DFT results

Task: estimate the WC result for skutterudite iridium triphosphide in #204 (remark: doubtful: the gap is so narrow that the bands may be crossed or inverted).
Answer: calculated VBM–CBM gap 0.04 eV

Task: estimate the BLYP result for Ni3Cu in #187 (remark: doubtful: it includes the strain energy of another functional's geometry).
Answer: ΔHf 0.10 eV atom⁻¹

Q: What does DFT-PBE give for Hf2SnSiO8 in #119 (biaxially strained by -2% in the (100) plane)?
A: The mean in-plane normal stress in the tension-positive convention is -9.319 GPa.

Task: estimate the DFT (LDA) result for InAu3O2 in Cmme (remark: doubtful: it relaxed to a cell whose proportions differ from the given one's by over 8%).
Answer: volume 17.8 Å³ per atom

Q: What does RPBE give for HfCrN2 in #187?
A: The total magnetic moment per atom is 0.52 μB per atom.

Q: What does SevenNet-l3i5 (machine-learned potential) give for Nb2WTiO8 in #6?
A: The volume is 12.0 Å³ per atom.

Q: What does DFT-PBEsol give for AlInGa2As4 in #115 (-1.5% [110] uniaxial strain)?
A: The strain energy per atom is 1.152 meV atom⁻¹ and the tension-positive uniaxial stress is -0.975 GPa.

Q: What does DFT-PBEsol give for CoAl3 in #221 (+1.5% [111] uniaxial strain) (remark: doubtful)?
A: The tension-positive uniaxial stress is 2.338 GPa.

Task: estimate the MACE-MPA-0 (machine-learned potential) result for LuAuSn in #216.
Answer: Voigt–Reuss–Hill shear modulus 41.00 GPa, Young's modulus (Voigt–Reuss–Hill average) 107.5 GPa, elastic modulus C11 141.3 GPa, elastic modulus C12 71.54 GPa, elastic modulus C44 45.68 GPa and VRH Poisson's ratio 0.311

Task: estimate the AM05 result for NiPd in #166.
Answer: density of states within about 0.2 eV of the Fermi energy 1.732 states/eV per atom, average Fermi velocity 2.733 10⁵ m/s, spin polarisation in the vicinity of the Fermi level -78.14 % and largest single-site spin moment (m_max) 0.820 μ_B

Q: What does SevenNet-l3i5 (machine-learned potential) give for Fe8Co7Pt in #123?
A: The volume is 11.2 Å³ per atom.

Task: estimate the DFT (LDA) result for Mg2Cu in #70 (-1% [010] uniaxial strain).
Answer: density of states within about 0.4 eV of the Fermi energy 0.301 states/eV per atom

Q: What does MS2 give for Pb3Ga5 in #21 (remark: doubtful: it includes the strain energy of another functional's geometry)?
A: The ΔHf is 0.10 eV atom⁻¹.

Task: estimate the DFT-PBE result for NaLiNb2O6 in #146 (biaxially strained by -0.8% in the (0001) plane).
Answer: strain energy per atom 1.640 meV atom⁻¹ and mean in-plane normal stress in the tension-positive convention -2.355 GPa

Task: estimate the DFT-PBE result for AgCu2Co in #187.
Answer: density of states within about 0.2 eV of the Fermi energy 0.663 states/eV per atom, average Fermi velocity 4.494 10⁵ m/s, spin polarisation in the vicinity of the Fermi level -48.66 % and largest single-site spin moment (m_max) 1.701 μ_B

Q: What does DFT-r2SCAN give for W2S3Se in #187 (15% unlike-species pairs, P-6m2 ordering) (remark: doubtful: it includes the strain energy of another functional's geometry)?
A: The relative energy E_rel (reference: P3m1 ordering) is 1.910 meV atom⁻¹.

Task: estimate the rigid-ion Morse (force field) result for Mg2Zn3O5 in #160 (biaxially strained by -1% in the (10-10) plane).
Answer: strain energy per atom 1.217 meV atom⁻¹ and mean in-plane normal stress in the tension-positive convention -1.638 GPa

Task: estimate the PET-MAD-S 1.6 (machine-learned potential) result for TiSiC2 in #186 (biaxially strained by +3% in the (0001) plane) (remark: without LO-TO splitting).
Answer: maximum zone-center phonon frequency (no LO-TO splitting) 811 cm-1

Q: What does HSE06@PBE give for cubic strontium stannate (2.5 GPa)?
A: The calculated VBM–CBM gap is 3.33 eV.
In experiments on SrSnO3 (perovskite, Pnma) at ambient pressure, the optical gap is 4.06 eV.

Task: estimate the r²SCAN+rVV10 result for WCrO6 in #6.
Answer: directional harmonic mean hole mass ⟨1/mh*⟩⁻¹ 3.098 m0

Q: What does DFT-PBEsol give for β-lutetium pyrosilicate (biaxially strained by +2% in the (010) plane)?
A: The volume is 12.8 Å³ per atom.
Experimentally, unstrained Lu2Si2O7 (C2/m) has a volume of 12.51 Å³/atom (293 K, diffraction).

Q: What does PET-OMAD-S+D3(BJ) (machine-learned potential) give for ScAl5N6 in #155?
A: The volume is 10.1 Å³ per atom.

Task: estimate the DFT-r2SCAN result for B2 CoFe.
Answer: ΔHf -0.23 eV atom⁻¹

Task: estimate the DFT (LDA) result for KLaTi2O6 in #123 (biaxially strained by -2% in the (001) plane).
Answer: volume 11.2 Å³ per atom